Simulation summary

[r²SCAN+rVV10] LaC2IO6 [C2/c]: volume = 15 Å³/atom
[r²SCAN+rVV10] Zn2SiS4 [I-4]: volume = 20 Å³/atom
[r²SCAN] Ca2Ta2O7 [Fd-3m]: volume = 13 Å³/atom; vs lab value: volume 12.67 Å³/atom (diffraction)
[r²SCAN] orthorhombic Y2Pd3Ga4 [Cmce, No. 64]: volume = 18 Å³/atom
[r²SCAN] monoclinic CaBi4O9 [P2/c, No. 13]: volume = 15 Å³/atom
[r²SCAN+rVV10] cubic Y12Ni6Pb [Im-3, No. 204]: volume = 24 Å³/atom
[r²SCAN] orthorhombic Ti3Sn2O10 [Cmm2, No. 35]: volume = 11 Å³/atom
[r²SCAN] orthorhombic TiGeO4 [Cmcm, No. 63]: volume = 12 Å³/atom
[r²SCAN] Cs2SrCl4 [I4/mmm]: volume = 40 Å³/atom
[r²SCAN] monazite-type calcium sulfate: volume = 12 Å³/atom; vs lab value: CaSO4 (Cmcm): volume 12.72 Å³/atom (diffraction)
[r²SCAN] triclinic NiAl15Sn8O32 [P1, No. 1]: volume = 14 Å³/atom
[r²SCAN] hexagonal LaNi3Ge2 [P6_3/mmc, No. 194]: volume = 16 Å³/atom
[r²SCAN+U+rVV10] triclinic CuV(PO4)2 [P-1, No. 2]: volume = 11 Å³/atom
[HSEsol] tetragonal ScGa15Te8Se32 [I-4, No. 82]: volume = 26 Å³/atom
[r²SCAN+rVV10] monoclinic Hf2ZrO [Cc, No. 9]: volume = 17 Å³/atom
[vdW-DF-cx] rhombohedral BiScTe3 [R3m, No. 160]: volume = 31 Å³/atom
[HSE] orthorhombic MgInGaO4 [Imma, No. 74]: volume = 11 Å³/atom
[r²SCAN] GaSb3O6 [Cmc21]: volume = 16 Å³/atom
[r²SCAN] trigonal Lu8Y7GaO24 [P-3m1, No. 164]: volume = 14 Å³/atom
[r²SCAN] orthorhombic ZrTiC [Imma, No. 74]: volume = 15 Å³/atom
[r²SCAN+rVV10] triclinic Hg7Cd8RuSe8S8 [P1, No. 1]: volume = 26 Å³/atom
[GGA-PBEsol] hexagonal tricopper silicide [P6_3/mmc, No. 194]: volume = 12 Å³/atom
[r²SCAN+U] tetragonal Al2WO6 [P4_2/mnm, No. 136]: volume = 10 Å³/atom
[DFT-LDA] Lu2Ni2Al [Immm]: volume = 16 Å³/atom